Calculations on GeSi2 [Cm] (+2% uniaxial strain along [100], other dimensions held) with GFN1-xTB (tight binding) yield a calculated band gap of 0.3 eV.
With WC, we obtain for WMo2GeSi5 [Cm] (under uniaxial strain of -1.2% in the [010] direction) a calculated band gap of 0.0 eV.
With HSE06 hybrid DFT, we obtain for Ga3Al2N4As [R3m] a calculated band gap of 0.0 eV.
With HSEsol, we obtain for AlBN2 [P3m1] (-3% uniaxial strain along [11-20]) a calculated band gap of 5.1 eV.
Calculations on Sc5Al2P7 [C2/m] (+2% biaxial strain parallel to (010)) with DFT (PBEsol) yield a calculated band gap of 0.0 eV.
With GW (G0W0 from PBEsol), we obtain for CuAu-ordered In0.5Ga0.5P [P-4m2] (+3% biaxial strain parallel to (001)) a calculated band gap of 1.1 eV. As measured, unstrained In0.5Ga0.5P (alloy, F-43m) has a band gap of 1.9 eV (295 K).
With DFT (PBE), we obtain for TaW [Cmmm] (-3.6% biaxial strain parallel to (100)) a calculated band gap of 0.0 eV.
With DFT (PBE), we obtain for CdHgAsBr [R3m] (under uniaxial strain of -2.4% in the [0001] direction) a calculated band gap of 0.0 eV.
Calculations on AgAu3O8 [Amm2] with TPSS yield a calculated band gap of 0.0 eV.
With r²SCAN+rVV10, we obtain for YScAl2N4 [Pmm2] (under uniaxial strain of -1.5% in the [100] direction) a calculated band gap of 1.2 eV.
With DFT (PBE), we obtain for Y2HfGeO7 [Cm] (under uniaxial strain of -0.8% in the [010] direction) a calculated band gap of 4.5 eV.
With vdW-DF-cx, we obtain for CoCl2 (cobaltous chloride) [C2/m] (remark: doubtful: the gap is so narrow that the bands may be crossed or inverted) a calculated band gap of 0.1 eV. In experiments on CoCl2 (R-3m), the optical gap is 3.35 eV (single crystal, charge-transfer absorption edge).
Calculations on ordered Sn0.25Si0.75O2 [C2] (3 GPa) with PBE0@PBE yield a calculated band gap of 6.1 eV.
With rev-vdW-DF2, we obtain for Al2Ge4O11 [P-1] (-0.5% uniaxial strain along [010]) a calculated band gap of 2.1 eV.
Calculations on MgCl2 (anhydrous magnesium chloride) [P4_2/mnm] ((001)-plane biaxial strain: +2%, cell clamped out of plane) with DFT (PBE) yield a calculated band gap of 4.4 eV. In experiments on unstrained MgCl2 (R-3m), the band gap is 7.5 eV (estimated from Cl K X-ray emission and absorption spectra).
Calculations on Li4SrSe2F2 [P4/mmm] with PBE+D3(BJ) yield a calculated band gap of 1.6 eV.
With BLYP, we obtain for La3Sc [Imm2] (under uniaxial strain of -1.2% in the [010] direction) a calculated band gap of 0.0 eV.
With DFT (PBE), we obtain for Al4TeSe2S [Cm] a calculated band gap of 0.0 eV.
With PBE0, we obtain for ordered Ta1.5Nb0.5O5 [Pm] (+1.6% biaxial strain parallel to (001)) a calculated band gap of 4.3 eV.
Calculations on ordered PbSe0.5Te0.5 [P4mm] (under uniaxial strain of +1% in the [001] direction) with r2SCAN meta-GGA yield a calculated band gap of 0.8 eV. In experiments on unstrained PbSe0.5Te0.5 (alloy, Fm-3m), the band gap is 0.3 eV (300 K, optical gap).
With DFT (PBEsol), we obtain for ZrSn3S6Se2 [Cm] a calculated band gap of 0.3 eV.
Calculations on CsSnBrI2 perovskite [P4/mmm] (+0.75% biaxial strain parallel to (001)) with DFT (PBEsol) yield a calculated band gap of 0.2 eV. In the lab, unstrained CsSnBrI2 (phase not stated) shows an optical gap of 1.37 eV (Tauc plot).
Calculations on SnSrHf2O6 [Amm2] with DFT-LDA yield a calculated band gap of 3.4 eV.
Calculations on ZrTa4C5 [R-3m] (-3% biaxial strain parallel to (0001)) with r2SCAN meta-GGA yield a calculated band gap of 0.0 eV.